Calculated properties

When YBi2O4Cl (space group P4/mmm) is calculated with HSE06@PBE, the calculated VBM–CBM gap is 2.37 eV. Experimentally, it has a band gap of 2.5 eV (powder, diffuse reflectance). We ran GW (G₀W₀@LDA) on rock-salt SrS (space group Fm-3m) and found that its calculated minimum direct band gap is 4.606 eV. Experimentally, it has a smallest direct gap of 4.83 eV (NaCl structure, 2 K, at X). We ran DFT (PBEsol) on ScAlN2 (space group R-3m) (-0.8% (0001) biaxial strain) and found that its elastic constant C33 is 534.4 GPa, its elastic constant C44 is 152.0 GPa, its total energy per atom referenced to zero strain is 2.300 meV/atom, its mean biaxial stress (tension positive) is -4.695 GPa, its Poisson's ratio from the Hill-averaged bulk and shear moduli is 0.217 and its longitudinal wave velocity of the polycrystalline aggregate is 10.48 km s⁻¹. When InB3N4 (space group P-43m) is calculated with GFN1-xTB (tight binding), the electron effective mass is 0.65 m_e. We ran DFT (PBEsol) on hcp magnesium metal (space group P63/mmc) (+1% (0001) biaxial strain) and found that its out-of-plane strain normal to (0001) is -0.430 %. When LaB2C2 (space group P4/mbm) is calculated with DFT (PBEsol), the E_form is -0.48 eV per atom. We ran DFT (PBEsol) on 4H-zinc sulphide (space group P63mc) and found that its orientationally averaged effective hole mass (harmonic average) is 0.391 m_e. Experimentally, ZnS (phase not stated) has a hole mass of 0.58 m_e (300 K, zincblende and wurtzite not distinguished). When MgNiAs (space group F-43m) is calculated with PET-OMAD-S (machine-learned potential), the B_0 is 105 GPa.